Relaxed structures from a DFT study of Zr on Si's site in HfSiO4 (I41/amd)

They can include metastable forms and reference structures, such as a clean host or a free molecule. Learned potentials proposed many of the starting structures, and made any amorphous part.

A periodic cell (Hf16O64Si15Zr), relaxed in r2SCAN:
96
Lattice="6.5812 -6.5812 5.9708 6.5812 6.5812 5.9708 -6.5812 -6.5812 5.9708" pbc="T T T"
O -1.214 -1.605 2.651
O 1.215 -1.604 2.651
Si 0 -1.637 3.728
Hf 3.342 1.645 3.809
O 3.294 -2.859 4.151
O 3.317 -0.427 4.153
O 0 -2.862 4.798
O -0.001 -0.428 4.822
Hf 0 -4.937 5.225
Si 3.295 -1.643 5.225
O -4.51 -4.938 5.629
O 4.51 -4.936 5.63
O -2.075 -4.936 5.651
O 2.075 -4.937 5.651
O 4.531 1.645 5.668
O 2.089 1.646 5.771
O 2.078 -1.643 6.298
O 4.509 -1.622 6.298
Hf 6.581 -1.595 6.641
Hf 6.581 4.884 6.64
Si -3.3 -4.937 6.722
Si 3.3 -4.937 6.722
Hf 0 -1.66 6.697
Si 3.331 1.645 6.777
O 6.579 -6.281 6.868
O 6.584 -3.592 6.869
O 0 -6.146 7.111
O 0 -3.727 7.111
O 6.582 0.438 7.143
O 6.582 2.852 7.144
O -3.331 -6.152 7.798
O 3.332 -6.152 7.799
O -3.332 -3.723 7.799
O 3.331 -3.723 7.799
O 3.349 0.421 7.839
O 3.35 2.867 7.84
Hf -3.299 -8.219 8.211
Hf 3.299 -8.219 8.21
Si 0 -4.937 8.194
Zr 6.58 -4.937 8.211
Hf 3.3 -1.655 8.21
Si 6.582 1.645 8.226
O -1.223 -8.168 8.581
O 1.223 -8.168 8.582
O -1.222 -1.706 8.581
O 1.223 -1.706 8.581
O 5.367 -1.687 8.622
O 7.796 -1.686 8.621
O -1.207 -4.937 9.277
O 1.207 -4.937 9.277
O 5.372 1.644 9.309
O 7.791 1.644 9.31
Si 0 -8.187 9.644
O 5.236 -4.937 9.553
O 7.927 -4.941 9.551
Si 0 -1.687 9.644
Si 6.582 -1.656 9.699
Hf 3.305 1.645 9.723
Hf 9.858 1.645 9.723
Hf 3.239 -4.937 9.779
O 3.288 -9.44 10.122
O 3.267 -7.008 10.124
O 3.266 -2.864 10.123
O 9.896 -2.864 10.123
O 3.288 -0.433 10.122
O 9.876 -0.433 10.123
O -0.001 -9.429 10.649
O 0.001 -0.444 10.648
O 0 -6.988 10.753
O 0 -2.886 10.753
O 6.583 -2.866 10.79
O 6.581 -0.431 10.77
Hf 0 -11.518 11.086
Si 3.288 -8.224 11.196
Hf 0 -4.937 11.195
Si 3.288 -1.649 11.196
Si 9.876 -1.65 11.196
Hf 6.581 -4.937 11.303
O 2.051 -4.936 11.638
O 4.493 -4.937 11.744
O 2.072 -8.203 12.268
O 4.503 -8.224 12.269
O 2.072 -1.67 12.268
O 4.504 -1.65 12.269
O 11.091 -1.672 12.268
O 8.66 -1.649 12.269
Si 3.25 -4.937 12.748
Hf 6.582 -1.632 12.668
O 6.582 -6.168 13.128
O 6.582 -3.705 13.128
O 3.23 -6.16 13.81
O 3.23 -3.714 13.811
Hf 3.282 -8.236 14.181
Si 6.582 -4.936 14.181
O 5.349 -4.937 15.233
O 7.814 -4.936 15.234

A periodic cell (Hf16O64Si15Zr, charge +2), relaxed in r2SCAN with forces of up to 0.48 eV/Å left:
96
Lattice="6.5812 -6.5812 5.9708 6.5812 6.5812 5.9708 -6.5812 -6.5812 5.9708" pbc="T T T"
O -1.239 -1.677 2.668
O 1.185 -1.577 2.665
Si -0.03 -1.607 3.757
Hf 3.424 1.6 3.936
O 3.27 -2.877 4.126
O 3.269 -0.451 4.168
O -0.011 -2.85 4.816
O -0.042 -0.418 4.874
Hf 0.026 -4.924 5.206
Si 3.232 -1.671 5.225
O 4.425 -5.014 5.556
O -2.128 -4.946 5.62
O 2.042 -4.904 5.642
O 4.609 1.624 5.717
O 2.179 1.61 5.853
O -4.705 -4.924 5.979
O 2.04 -1.685 6.331
O 4.445 -1.568 6.287
Hf 6.486 -1.536 6.592
Si 3.273 -4.949 6.702
Hf -0.022 -1.651 6.739
Si -3.24 -4.988 6.756
O 6.196 -3.517 6.834
Si 3.427 1.633 6.831
Hf 6.544 4.915 6.76
O -0.022 -6.129 7.091
O -0.035 -3.709 7.126
O 6.655 0.457 7.146
O 6.605 2.879 7.138
O 6.346 -6.073 7.239
O 3.203 -6.156 7.788
O -3.404 -3.759 7.843
O 3.348 -3.747 7.804
O -3.316 -6.158 7.861
Zr 7.508 -4.415 7.918
O 3.393 0.423 7.893
O 3.405 2.865 7.87
Hf -3.309 -8.253 8.204
Hf 3.274 -8.224 8.213
Si -0.004 -4.927 8.189
Hf 3.271 -1.653 8.225
Si 6.609 1.667 8.219
O 5.774 -5.508 8.48
O -1.24 -8.149 8.568
O 1.208 -8.137 8.567
O 7.736 -2.045 8.596
O 5.334 -1.569 8.607
O -1.228 -1.606 8.653
O 1.201 -1.623 8.656
O -1.186 -4.918 9.296
O 1.221 -4.909 9.273
O 5.401 1.646 9.306
O 7.821 1.672 9.288
Si -0.014 -8.138 9.624
Hf 3.212 -4.962 9.644
O 7.969 -4.923 9.724
Si 6.527 -1.721 9.688
Si -0.008 -1.592 9.745
Hf 3.338 1.644 9.69
Hf 9.851 1.64 9.658
O 3.289 -7.023 10.112
O 3.29 -2.866 10.1
O 9.953 -2.879 10.141
O 9.77 -0.455 10.071
O 3.217 -9.474 10.161
O 3.213 -0.401 10.171
O -0.012 -9.382 10.636
O -0.013 -6.942 10.735
O 6.653 -0.475 10.732
O 6.436 -2.944 10.762
O -0.011 -2.83 10.804
O -0.015 -0.384 10.857
Hf -0.16 -11.418 11.101
Si 3.254 -8.237 11.21
Hf 0.075 -4.881 11.203
Si 3.253 -1.654 11.201
Si 9.856 -1.651 11.193
Hf 6.737 -4.965 11.356
O 4.571 -4.964 11.456
O 2.131 -4.929 11.566
O 4.469 -8.271 12.303
O 2.032 -8.216 12.29
O 2.045 -1.66 12.3
O 8.634 -1.712 12.256
O 4.483 -1.623 12.26
O 11.063 -1.599 12.286
Si 3.385 -4.945 12.613
Hf 6.56 -1.628 12.658
O 6.633 -3.704 13.14
O 6.621 -6.149 13.165
O 3.334 -6.158 13.713
O 3.363 -3.734 13.707
Hf 3.31 -8.207 14.187
Si 6.634 -4.917 14.218
O 5.364 -4.922 15.232
O 7.823 -4.922 15.326

A periodic cell (Hf16O64Si15Zr, charge +4), relaxed in r2SCAN with forces of up to 0.20 eV/Å left:
96
Lattice="6.5812 -6.5812 5.9708 6.5812 6.5812 5.9708 -6.5812 -6.5812 5.9708" pbc="T T T"
O 1.174 -1.573 2.648
O -1.242 -1.709 2.66
Si -0.036 -1.625 3.752
Hf 3.429 1.536 3.874
O 3.239 -2.902 4.132
O 3.24 -0.475 4.161
O 0.001 -2.859 4.816
O -0.082 -0.422 4.859
Hf 0.018 -4.919 5.227
Si 3.188 -1.697 5.22
O 4.463 -4.996 5.597
O -2.158 -4.948 5.586
O 2.055 -4.948 5.695
O 2.156 1.629 5.696
O 4.58 1.599 5.68
O -4.759 -4.885 6.167
O 2.009 -1.695 6.328
O 4.409 -1.608 6.278
Hf 6.408 -1.492 6.547
Si 3.301 -4.929 6.73
Hf -0.029 -1.641 6.737
Hf 6.565 4.816 6.745
Si -3.219 -5.024 6.765
Si 3.368 1.635 6.759
O 6.213 -3.552 6.913
O -0.049 -6.127 7.113
O -0.062 -3.701 7.132
O 6.659 0.438 7.129
O 6.613 2.832 7.136
O 6.266 -6.146 7.187
O 3.339 -3.734 7.835
O 3.323 0.424 7.826
O 3.358 2.861 7.809
O -3.181 -6.178 7.877
O 3.403 -6.126 7.86
O -3.284 -3.754 7.858
Zr 7.74 -3.839 7.999
Hf -3.306 -8.269 8.201
Hf 3.275 -8.248 8.227
Si -0.027 -4.918 8.192
Hf 3.241 -1.642 8.227
Si 6.63 1.628 8.227
O 5.914 -5.697 8.327
O -1.239 -8.184 8.572
O 1.211 -8.13 8.576
O 7.764 -1.855 8.647
O 5.323 -1.536 8.597
O -1.203 -1.591 8.675
O 1.205 -1.611 8.659
O -1.188 -4.9 9.324
O 1.202 -4.926 9.269
O 5.406 1.629 9.289
O 7.834 1.633 9.303
O 7.767 -5.094 9.483
Si -0.016 -8.151 9.623
Hf 3.361 1.639 9.63
Hf 3.154 -4.938 9.699
Si 6.477 -1.647 9.716
Hf 9.874 1.635 9.673
Si 0.019 -1.57 9.765
O 3.223 -9.489 10.14
O 3.27 -2.855 10.107
O 9.857 -2.903 10.127
O 9.838 -0.449 10.09
O 3.232 -7.036 10.151
O 3.212 -0.388 10.162
O -0.025 -9.37 10.673
O -0.039 -6.944 10.724
O 6.477 -2.968 10.67
O 0.006 -2.837 10.798
O 6.606 -0.453 10.787
O 0.007 -0.378 10.887
Hf -0.11 -11.4 11.131
Si 3.224 -8.274 11.224
Hf 0.05 -4.89 11.205
Si 9.851 -1.665 11.193
Si 3.261 -1.64 11.2
Hf 6.699 -4.976 11.352
O 4.559 -4.947 11.449
O 2.107 -4.921 11.59
O 4.501 -1.65 12.246
O 2.003 -8.369 12.331
O 4.456 -8.255 12.307
O 8.642 -1.654 12.275
O 2.059 -1.638 12.307
O 11.078 -1.63 12.274
Si 3.382 -4.927 12.615
Hf 6.56 -1.622 12.686
O 6.658 -3.705 13.128
O 6.636 -6.135 13.161
O 3.345 -6.145 13.707
O 3.363 -3.733 13.717
Hf 3.398 -8.128 14.204
Si 6.646 -4.906 14.232
O 5.378 -4.914 15.25
O 7.834 -4.906 15.356

A periodic cell (Hf16O64Si15Zr, charge -2), relaxed in r2SCAN with forces of up to 0.10 eV/Å left:
96
Lattice="6.5812 -6.5812 5.9708 6.5812 6.5812 5.9708 -6.5812 -6.5812 5.9708" pbc="T T T"
O 1.204 -1.626 2.648
O -1.222 -1.535 2.635
Si -0.01 -1.625 3.724
Hf 3.2 1.641 3.749
O 3.301 -2.84 4.145
O 3.303 -0.421 4.13
O -0.015 -2.862 4.783
O -0.013 -0.444 4.84
Hf 0.094 -4.933 5.242
Si 3.283 -1.627 5.215
O 4.561 -4.947 5.54
O -4.462 -4.928 5.582
O 2.178 -4.936 5.627
O -2.045 -4.932 5.65
O 4.574 1.641 5.66
O 2.151 1.655 5.701
O 2.056 -1.578 6.266
O 4.496 -1.63 6.295
Hf 6.579 -1.613 6.638
Hf 6.579 4.916 6.642
Si -3.289 -4.937 6.705
Hf -0.001 -1.643 6.694
Si 3.37 1.645 6.747
Si 3.488 -4.963 6.82
O 6.688 -6.264 6.887
O 6.665 -3.597 6.883
O -0.009 -6.148 7.109
O -0.005 -3.723 7.108
O 6.612 0.436 7.144
O 6.611 2.861 7.142
O 2.892 -6.263 7.702
O 2.977 -3.622 7.704
O -3.342 -6.165 7.765
O -3.351 -3.715 7.772
O 3.349 0.428 7.822
O 3.358 2.862 7.823
Hf -3.319 -8.238 8.198
Hf 3.251 -8.218 8.196
Si -0.061 -4.935 8.195
Zr 6.18 -4.926 8.183
Hf 3.252 -1.655 8.199
Si 6.602 1.65 8.223
O -1.243 -8.179 8.57
O 1.195 -8.203 8.599
O 5.357 -1.753 8.618
O -1.243 -1.687 8.574
O 1.194 -1.685 8.594
O 7.782 -1.667 8.609
O -1.291 -4.938 9.243
O 1.112 -4.924 9.316
O 5.383 1.647 9.29
O 7.789 1.655 9.329
O 7.766 -4.971 9.471
Hf 3.234 -4.937 9.466
Si -0.032 -8.193 9.645
Si -0.029 -1.68 9.645
Si 6.577 -1.66 9.697
Hf 3.336 1.648 9.717
Hf 9.866 1.643 9.75
O 5.171 -4.844 9.901
O 3.302 -9.421 10.113
O 3.286 -6.987 10.071
O 3.245 -2.872 10.069
O 9.883 -2.876 10.101
O 9.871 -0.458 10.119
O 3.296 -0.44 10.119
O -0.035 -9.425 10.662
O -0.021 -0.446 10.661
O -0.026 -6.992 10.75
O -0.033 -2.875 10.755
O 6.613 -2.833 10.819
O 6.573 -0.419 10.751
Hf 0.055 -11.518 11.091
Si 3.292 -8.183 11.167
Hf 0.042 -4.932 11.19
Si 3.284 -1.684 11.167
Si 9.861 -1.672 11.186
Hf 6.605 -4.932 11.327
O 2.159 -4.939 11.599
O 2.064 -8.179 12.229
O 4.749 -4.986 12.2
O 2.066 -1.689 12.241
O 4.497 -1.695 12.249
O 8.641 -1.73 12.244
O 4.492 -8.188 12.262
O 11.076 -1.647 12.265
Hf 6.584 -1.645 12.663
Si 3.291 -4.947 12.769
O 6.766 -6.199 13.165
O 6.736 -3.679 13.161
O 3.131 -6.17 13.844
O 3.159 -3.71 13.833
Hf 3.261 -8.221 14.173
Si 6.62 -4.939 14.168
O 5.376 -4.945 15.197
O 7.835 -4.928 15.259

A periodic cell (Hf16O64Si15Zr, charge -4), relaxed in r2SCAN with forces of up to 0.16 eV/Å left:
96
Lattice="6.5812 -6.5812 5.9708 6.5812 6.5812 5.9708 -6.5812 -6.5812 5.9708" pbc="T T T"
O -1.188 -2.386 2.787
O 1.421 -2.023 2.805
Si 0.022 -1.517 3.602
Hf 3.176 1.636 3.754
O 3.331 -0.437 4.133
O 3.426 -2.884 4.208
O 0.065 -2.784 4.869
O -0.108 -0.41 4.878
Hf 0 -4.855 5.209
Si 3.329 -1.634 5.225
O -4.46 -4.876 5.559
O 2.071 -4.909 5.64
O 4.487 -4.942 5.613
O 4.498 1.633 5.636
O -2.062 -4.914 5.667
O 2.078 1.658 5.717
O 2.098 -1.58 6.273
O 4.519 -1.609 6.327
O 6.748 -6.39 6.468
Si -3.319 -4.934 6.705
Si 3.292 -4.86 6.712
Hf 6.579 -1.811 6.708
Hf -0.001 -1.649 6.663
Si 3.314 1.663 6.748
O 6.565 -3.787 6.965
Hf 6.541 4.853 7.004
O -0.008 -6.12 7.116
O -0.01 -3.724 7.104
O 6.607 2.708 7.072
O 6.569 0.316 7.171
O -3.363 -6.158 7.773
O 3.353 -6.032 7.821
O -3.359 -3.732 7.794
O 3.266 -3.633 7.764
O 3.304 0.439 7.817
O 3.346 2.873 7.806
Hf -3.269 -8.257 8.208
Hf 3.546 -8.154 8.221
Zr 6.212 -5.593 8.201
Si -0.039 -4.915 8.202
Hf 3.275 -1.62 8.223
Si 6.575 1.55 8.21
O -1.246 -1.805 8.55
O 1.218 -1.759 8.534
O -1.172 -8.181 8.587
O 1.274 -8.106 8.591
O 7.798 -1.699 8.633
O 5.343 -1.697 8.682
O -1.264 -4.913 9.259
O 1.178 -4.891 9.278
O 5.375 1.548 9.318
O 7.793 1.637 9.297
O 7.78 -5.03 9.456
O 5.184 -4.645 9.602
Si -0.011 -1.637 9.614
Si 0.058 -8.137 9.656
Si 6.59 -1.648 9.716
Hf 3.297 1.699 9.693
Hf 9.879 1.655 9.722
Hf 3.241 -4.891 9.798
O 3.25 -9.429 10.145
O 3.346 -6.987 10.142
O 9.849 -2.87 10.121
O 3.245 -0.405 10.137
O 9.923 -0.44 10.118
O -0.042 -0.16 10.13
O 3.195 -2.829 10.151
O 0.042 -9.361 10.708
O 0.002 -6.937 10.744
O 0.01 -2.781 10.761
O 6.656 -2.813 10.838
O 6.617 -0.405 10.769
Hf 0.028 -11.492 11.088
Si 3.275 -8.217 11.2
Hf -0.036 -4.902 11.18
Hf 6.566 -4.887 11.241
Si 9.9 -1.655 11.2
Si 3.258 -1.618 11.229
O 2.05 -4.966 11.634
O 4.483 -4.974 11.764
O 11.125 -1.711 12.248
O 4.532 -1.635 12.242
O 2.066 -8.202 12.276
O 4.474 -8.235 12.287
O 2.096 -1.675 12.346
O 8.695 -1.588 12.267
Hf 6.646 -1.605 12.688
Si 3.239 -4.966 12.751
O 6.585 -6.141 13.144
O 6.592 -3.685 13.09
O 3.222 -6.182 13.818
O 3.264 -3.748 13.804
Hf 3.29 -8.257 14.184
Si 6.581 -4.899 14.18
O 5.321 -4.751 15.186
O 7.846 -4.759 15.18

A periodic cell (Hf16O64Si15Zr, charge -3, atomic moments summing to 0.7 μB), relaxed in r2SCAN with forces of up to 0.17 eV/Å left:
96
Lattice="6.5812 -6.5812 5.9708 6.5812 6.5812 5.9708 -6.5812 -6.5812 5.9708" pbc="T T T"
O -1.293 -2.185 2.765
O 1.348 -2.021 2.759
Si -0.011 -1.473 3.602
Hf 3.25 1.649 3.789
O 3.307 -0.439 4.14
O 3.382 -2.879 4.185
O 0.026 -2.771 4.835
O -0.048 -0.39 4.884
Hf 0.003 -4.842 5.206
Si 3.317 -1.645 5.226
O -4.465 -4.905 5.573
O 4.494 -4.931 5.611
O -2.063 -4.93 5.666
O 2.075 -4.936 5.655
O 2.088 1.631 5.744
O 4.515 1.631 5.656
O 2.098 -1.617 6.288
O 4.515 -1.628 6.316
O 6.683 -6.384 6.457
Si -3.314 -4.937 6.714
Si 3.307 -4.918 6.718
Hf 6.583 -1.776 6.695
Hf 0.001 -1.649 6.658
Si 3.321 1.632 6.763
O 6.606 -3.751 6.933
Hf 6.578 4.862 6.97
O 0 -6.13 7.124
O 0.003 -3.726 7.091
O 6.597 2.737 7.087
O 6.575 0.341 7.168
O -3.388 -6.16 7.787
O 3.384 -6.125 7.808
O -3.332 -3.731 7.799
O 3.295 -3.702 7.789
O 3.33 0.415 7.834
O 3.314 2.853 7.813
Hf -3.296 -8.261 8.214
Hf 3.355 -8.241 8.221
Zr 6.454 -5.453 8.2
Si -0.014 -4.913 8.197
Hf 3.281 -1.658 8.216
Si 6.582 1.569 8.214
O -1.237 -1.807 8.537
O 1.228 -1.775 8.542
O -1.202 -8.166 8.584
O 1.24 -8.145 8.589
O 7.809 -1.691 8.644
O 5.353 -1.698 8.659
O -1.234 -4.905 9.266
O 1.201 -4.898 9.274
O 5.372 1.612 9.308
O 7.796 1.634 9.303
O 7.862 -4.906 9.515
O 5.224 -4.751 9.568
Si -0.009 -1.635 9.607
Si 0.018 -8.137 9.658
Si 6.587 -1.641 9.709
Hf 3.293 1.662 9.713
Hf 9.88 1.652 9.723
Hf 3.269 -4.919 9.785
O 3.208 -9.448 10.143
O 3.318 -7.016 10.116
O 3.227 -2.853 10.148
O 9.9 -2.862 10.149
O 3.247 -0.428 10.134
O 9.927 -0.434 10.13
O -0.044 -0.159 10.123
O 0.017 -9.358 10.7
O 0.001 -6.934 10.742
O -0.003 -2.764 10.776
O 6.615 -2.806 10.836
O 6.592 -0.398 10.765
Hf 0.017 -11.485 11.064
Si 3.271 -8.229 11.197
Hf -0.015 -4.894 11.185
Si 3.254 -1.639 11.221
Si 9.916 -1.641 11.218
Hf 6.575 -4.88 11.261
O 2.055 -4.968 11.631
O 4.484 -4.967 11.744
O 2.07 -8.197 12.281
O 4.481 -8.232 12.268
O 2.077 -1.684 12.326
O 11.11 -1.663 12.315
O 4.508 -1.637 12.257
O 8.684 -1.615 12.273
Si 3.246 -4.966 12.746
Hf 6.6 -1.603 12.668
O 6.578 -6.141 13.147
O 6.59 -3.681 13.091
O 3.24 -6.179 13.818
O 3.254 -3.743 13.796
Hf 3.296 -8.255 14.186
Si 6.579 -4.899 14.18
O 7.844 -4.764 15.182
O 5.318 -4.739 15.183

A periodic cell (Hf16O64Si15Zr, charge -1, atomic moments summing to 0.7 μB), relaxed in r2SCAN with forces of up to 0.20 eV/Å left:
96
Lattice="6.5812 -6.5812 5.9708 6.5812 6.5812 5.9708 -6.5812 -6.5812 5.9708" pbc="T T T"
O -1.208 -1.614 2.63
O 1.223 -1.609 2.663
Si -0.007 -1.636 3.722
Hf 3.307 1.635 3.817
O 3.338 -0.441 4.145
O 3.301 -2.871 4.157
O -0.003 -2.87 4.787
O -0.057 -0.453 4.839
Hf 0.001 -4.94 5.223
Si 3.294 -1.648 5.221
O 4.489 -4.994 5.603
O -4.488 -4.885 5.604
O -2.07 -4.936 5.656
O 2.071 -4.947 5.657
O 4.535 1.639 5.667
O 2.098 1.673 5.803
O 2.07 -1.639 6.285
O 4.499 -1.608 6.299
Hf 6.575 -1.638 6.627
Hf 6.587 4.915 6.626
Si -3.305 -4.934 6.722
Si 3.306 -4.948 6.722
Hf -0.008 -1.665 6.69
O 6.74 -6.272 6.79
O 6.424 -3.614 6.798
Si 3.347 1.648 6.786
O 0.001 -6.149 7.107
O 0 -3.733 7.107
O 6.578 0.427 7.14
O 6.589 2.851 7.14
O -3.332 -6.164 7.78
O 3.334 -6.15 7.813
O -3.328 -3.732 7.813
O 3.329 -3.718 7.78
O 3.355 0.42 7.843
O 3.374 2.871 7.846
Hf -3.298 -8.223 8.207
Hf 3.31 -8.213 8.207
Si 0.002 -4.941 8.197
Zr 6.585 -4.949 8.209
Hf 3.299 -1.659 8.207
Si 6.582 1.639 8.218
O -1.219 -8.169 8.571
O 1.232 -8.151 8.571
O -1.23 -1.732 8.569
O 1.22 -1.716 8.57
O 5.359 -1.689 8.634
O 7.79 -1.693 8.6
O -1.211 -4.947 9.274
O 1.214 -4.936 9.274
O 5.375 1.64 9.307
O 7.79 1.64 9.307
Si 0.007 -8.178 9.63
O 7.914 -5.102 9.623
O 5.254 -4.77 9.62
Si -0.007 -1.705 9.628
Si 6.589 -1.665 9.693
Hf 3.306 1.649 9.724
Hf 9.858 1.631 9.725
Hf 3.28 -4.934 9.785
O 3.3 -9.432 10.11
O 3.284 -7.008 10.128
O 3.247 -2.858 10.115
O 9.88 -2.874 10.128
O 3.281 -0.43 10.129
O 9.863 -0.449 10.11
O 0.03 -9.426 10.615
O -0.029 -0.455 10.61
O -0.001 -6.99 10.748
O 0.002 -2.893 10.747
O 6.639 -2.845 10.813
O 6.587 -0.429 10.757
Hf 0 -11.524 11.088
Si 3.288 -8.228 11.193
Hf 0.001 -4.942 11.191
Si 3.288 -1.653 11.193
Si 9.876 -1.654 11.192
Hf 6.583 -4.94 11.293
O 2.05 -4.94 11.636
O 4.485 -4.975 11.771
O 2.068 -8.223 12.258
O 4.492 -8.24 12.276
O 2.083 -1.696 12.27
O 4.512 -1.66 12.256
O 11.096 -1.66 12.256
O 8.672 -1.641 12.276
Hf 6.592 -1.635 12.662
Si 3.237 -4.949 12.756
O 6.584 -6.179 13.133
O 6.581 -3.703 13.133
O 3.208 -6.172 13.816
O 3.228 -3.722 13.814
Hf 3.273 -8.251 14.179
Si 6.582 -4.941 14.178
O 5.343 -4.94 15.221
O 7.821 -4.94 15.222

A periodic cell (Hf16O64Si15Zr, charge +3, atomic moments summing to 0.9 μB), relaxed in r2SCAN with forces of up to 0.61 eV/Å left:
96
Lattice="6.5812 -6.5812 5.9708 6.5812 6.5812 5.9708 -6.5812 -6.5812 5.9708" pbc="T T T"
O -1.238 -1.671 2.664
O 1.183 -1.602 2.663
Si -0.03 -1.629 3.757
Hf 3.406 1.573 3.916
O 3.266 -2.891 4.133
O 3.254 -0.463 4.164
O -0.012 -2.862 4.82
O -0.067 -0.421 4.856
Hf 0.033 -4.93 5.211
Si 3.214 -1.682 5.223
O 4.455 -5.033 5.578
O -2.121 -4.948 5.602
O 2.056 -4.916 5.661
O 4.591 1.611 5.705
O 2.171 1.634 5.792
O -4.7 -4.882 6.015
O 2.025 -1.691 6.331
O 4.428 -1.577 6.284
Hf 6.446 -1.517 6.565
Si 3.29 -4.945 6.713
Hf -0.027 -1.653 6.742
Si -3.214 -5.003 6.75
O 6.179 -3.538 6.846
Si 3.401 1.638 6.809
Hf 6.549 4.86 6.762
O -0.033 -6.129 7.094
O -0.051 -3.706 7.131
O 6.658 0.443 7.141
O 6.599 2.855 7.136
O 6.438 -6.07 7.323
O 3.278 -6.141 7.825
O -3.358 -3.753 7.843
O 3.364 -3.747 7.822
O -3.27 -6.164 7.857
Zr 7.638 -4.156 7.918
O 3.358 0.426 7.87
O 3.392 2.867 7.851
Hf -3.307 -8.26 8.204
Hf 3.271 -8.225 8.217
Si -0.03 -4.926 8.188
Hf 3.258 -1.647 8.226
Si 6.617 1.646 8.222
O 5.831 -5.543 8.419
O -1.239 -8.161 8.563
O 1.207 -8.129 8.568
O 7.736 -2.047 8.605
O 5.333 -1.563 8.6
O -1.22 -1.589 8.666
O 1.199 -1.611 8.662
O -1.205 -4.916 9.304
O 1.192 -4.912 9.276
O 5.405 1.634 9.299
O 7.826 1.657 9.292
Si -0.017 -8.135 9.618
O 7.895 -5.023 9.625
Hf 3.149 -4.948 9.679
Si 6.507 -1.714 9.697
Hf 3.355 1.647 9.667
Hf 9.859 1.637 9.668
Si -0.001 -1.575 9.76
O 3.26 -7.022 10.133
O 3.272 -2.857 10.104
O 9.923 -2.888 10.139
O 9.784 -0.456 10.076
O 3.226 -9.473 10.152
O 3.212 -0.393 10.168
O -0.014 -9.373 10.641
O -0.029 -6.94 10.731
O 6.441 -2.963 10.737
O 6.652 -0.478 10.736
O -0.011 -2.826 10.807
O -0.007 -0.374 10.886
Hf -0.134 -11.399 11.085
Si 3.24 -8.246 11.218
Hf 0.05 -4.881 11.201
Si 9.856 -1.657 11.196
Si 3.252 -1.645 11.202
Hf 6.724 -4.973 11.35
O 4.556 -4.96 11.453
O 2.108 -4.923 11.583
O 2.016 -8.269 12.306
O 4.461 -8.263 12.31
O 8.639 -1.694 12.266
O 2.046 -1.65 12.305
O 4.487 -1.629 12.253
O 11.072 -1.603 12.283
Si 3.376 -4.939 12.616
Hf 6.56 -1.628 12.66
O 6.64 -3.705 13.133
O 6.627 -6.144 13.156
O 3.332 -6.154 13.714
O 3.362 -3.736 13.714
Hf 3.345 -8.178 14.199
Si 6.639 -4.914 14.215
O 5.371 -4.921 15.233
O 7.827 -4.915 15.329

A periodic cell (Hf16O64Si15Zr, charge -4), relaxed in r2SCAN with forces of up to 0.20 eV/Å left:
96
Lattice="6.5812 -6.5812 5.9708 6.5812 6.5812 5.9708 -6.5812 -6.5812 5.9708" pbc="T T T"
O 1.242 -1.792 2.662
O -1.309 -1.741 2.76
Si 0.007 -1.604 3.695
Hf 3.346 1.667 3.826
O 3.186 -2.755 4.038
O 3.29 -0.382 4.184
O 0.033 -2.836 4.827
O 0.087 -0.436 4.839
Hf 0.117 -4.922 5.237
Si 3.3 -1.641 5.205
O 4.419 -4.348 5.36
O -4.408 -4.884 5.586
O 2.202 -5.061 5.68
O -1.986 -4.95 5.686
O 4.537 1.642 5.672
O 2.104 1.638 5.806
O 2.119 -1.696 6.323
O 4.53 -1.631 6.261
Hf 6.605 -1.668 6.644
O 5.18 -5.917 6.723
Si 3.632 -5.07 6.691
Si -3.249 -4.91 6.713
Hf 0.033 -1.648 6.701
Si 3.353 1.617 6.795
Hf 6.515 5.418 6.832
O 6.675 -3.643 6.911
O 0.03 -6.151 7.114
O 0.072 -3.722 7.134
O 6.604 2.846 7.1
O 6.613 0.399 7.189
O -3.373 -6.115 7.808
O 3.482 -3.803 7.801
O -3.26 -3.69 7.789
O 3.395 0.37 7.825
O 3.106 -6.185 7.878
O 3.322 2.824 7.87
Zr 6.727 -5.237 8.119
Hf -3.352 -8.207 8.177
Hf 3.28 -8.222 8.225
Si 0.036 -4.945 8.211
Hf 3.329 -1.727 8.199
Si 6.593 1.674 8.205
O -1.243 -8.151 8.598
O 1.194 -8.186 8.576
O 5.389 -1.693 8.608
O -1.185 -1.628 8.574
O 1.251 -1.639 8.611
O 7.839 -1.683 8.671
O -1.221 -4.982 9.228
O 1.223 -4.944 9.297
O 5.395 1.662 9.317
O 7.803 1.67 9.318
O 5.301 -5.058 9.51
O 7.96 -4.802 9.593
Si -0.011 -8.153 9.661
Hf 3.303 -4.977 9.707
Si 0.015 -1.669 9.689
Si 6.59 -1.662 9.697
Hf 3.312 1.635 9.738
Hf 9.88 1.722 9.713
O 3.26 -9.454 10.147
O 3.272 -2.875 10.122
O 9.942 -2.835 10.124
O 3.321 -0.449 10.112
O 9.947 -0.412 10.149
O 3.256 -7.025 10.164
O -0.017 -2.976 10.59
O 0.049 -9.376 10.676
O -0.022 -0.445 10.735
O 0.009 -6.954 10.764
O 6.527 -2.842 10.815
O 6.579 -0.424 10.759
Hf -0.083 -11.509 11.229
Si 3.298 -8.244 11.215
Hf 0.035 -4.863 11.233
Hf 6.6 -4.922 11.24
Si 3.256 -1.65 11.197
Si 9.882 -1.638 11.219
O 2.094 -4.945 11.616
O 4.535 -4.949 11.734
O 8.608 -1.681 12.224
O 2.103 -8.212 12.305
O 4.535 -8.229 12.263
O 11.023 -1.739 12.345
O 2.05 -1.609 12.267
O 4.488 -1.648 12.263
Si 3.28 -4.949 12.721
Hf 6.566 -1.635 12.676
O 6.635 -6.165 13.089
O 6.591 -3.706 13.131
O 3.225 -6.175 13.776
O 3.267 -3.712 13.763
Hf 3.316 -8.215 14.204
Si 6.604 -4.957 14.179
O 5.321 -5.021 15.136
O 7.828 -4.97 15.229
